{"formula": "hexagonal ZrPtAl", "sg": "P6̄2m, #189", "case": "-1% uniaxial strain along [1-100]", "xc": "CHGNet 0.3.0 (machine-learned potential)", "energy relative to the unstrained cell [meV/atom]": 0.253, "uniaxial stress, positive in tension [GPa]": -0.439}
{"formula": "monoclinic WTiV₂O₈", "sg": "Cm, #8", "xc": "PET-OMat-S (machine-learned potential)", "shear modulus (Hill average) [GPa]": 57.45, "Young's modulus (Hill average) [GPa]": 153.5, "Poisson's ratio (Hill average)": 0.336, "longitudinal speed of sound in a polycrystal [km/s]": 6.837, "transverse speed of sound in a polycrystal [km/s]": 3.399, "elastic Debye temperature [K]": 484.9}
{"formula": "monoclinic Cd₂Ta₃O₈", "sg": "C2/m, #12", "xc": "hybrid DFT (HSE06)", "density of states within about 0.4 eV of the Fermi level [states/eV per atom]": 0.211}
{"formula": "tetragonal Sr₂CuInO₃S", "sg": "P4/nmm, #129", "xc": "LDA+U", "theoretical smallest direct gap [eV]": 0.899, "measured": "band gap 2.29 eV (powder, diffuse reflectance)"}
{"formula": "V9MoW", "sg": "Cm", "case": "at 4.5 GPa", "xc": "DFT (r2SCAN)", "longest distance from W to its first shell of neighbours [Å]": 3.041, "change in volume [%]": -2.030}
{"formula": "CsTlCu2Br4", "sg": "I222", "xc": "hybrid DFT (HSE06)", "remark": "doubtful: it relaxed to a cell whose proportions differ from the given one's by over 8%", "theoretical smallest direct gap [eV]": 4.180}
{"formula": "trigonal Sn₄GeS₄Se₆", "sg": "P3m1, #156", "xc": "rev-vdW-DF2", "formation energy [eV per atom]": -0.34}
{"formula": "triclinic Mg₄Sn₄Te₃SSe₄", "sg": "P1, #1", "xc": "PET-OMat-S (machine-learned potential)", "lowest optical phonon at the zone centre (negative if imaginary) [cm⁻¹]": 12.55}
{"formula": "rhombohedral In₂Ga₅P₆Sb", "sg": "R3m, #160", "case": "+1.5% biaxial strain in the (0001) plane", "xc": "hybrid DFT (HSE06)", "volume [Å³ per atom]": 23.6}
{"formula": "rhombohedral LaAlAs₂O₆", "sg": "R3̄, #148", "xc": "hybrid DFT (HSE06)", "remark": "doubtful: it includes the strain energy of another functional's geometry", "formation energy [eV per atom]": -2.24}
{"formula": "tetragonal Ta₂MoPd₉", "sg": "P4/mmm, #123", "case": "+2.4% biaxial strain in the (001) plane", "xc": "MVS", "net magnetic moment [μB per atom]": 0.35}
{"formula": "trigonal LaHfNbO₆", "sg": "P312, #149", "xc": "DFT (r2SCAN)", "formation energy [eV per atom]": -3.57}
{"formula": "tetragonal BaMn₂Ge₂", "sg": "I4/mmm, #139", "case": "+2% biaxial strain in the (001) plane", "xc": "DFT-PBEsol", "energy relative to the unstrained cell [meV/atom]": 4.653, "mean in-plane stress, positive in tension [GPa]": 1.896}
{"formula": "monoclinic Ga₄NAs₃", "sg": "Cm, #8", "xc": "DFT (r2SCAN)", "lattice constant a [Å]": 12.59, "lattice constant b [Å]": 3.819, "lattice constant c [Å]": 6.607, "density [g/cm³]": 5.508, "mean distance to the nearest neighbour [Å]": 2.208, "β of the conventional cell [°]": 100.6}
{"formula": "rhombohedral CoPd₅", "sg": "R32, #155", "case": "at 6 GPa", "xc": "DFT (LDA)", "density of states within about 0.2 eV of the Fermi level [states/eV per atom]": 1.325, "spin polarisation near the Fermi level [%]": -56.67, "largest spin moment on one atom [μB]": 2.043}
{"formula": "tetragonal Cs₂SrF₄", "sg": "I4/mmm, #139", "xc": "DFT-PBEsol", "remark": "without LO-TO splitting", "highest zone-center phonon frequency [cm⁻¹]": 361}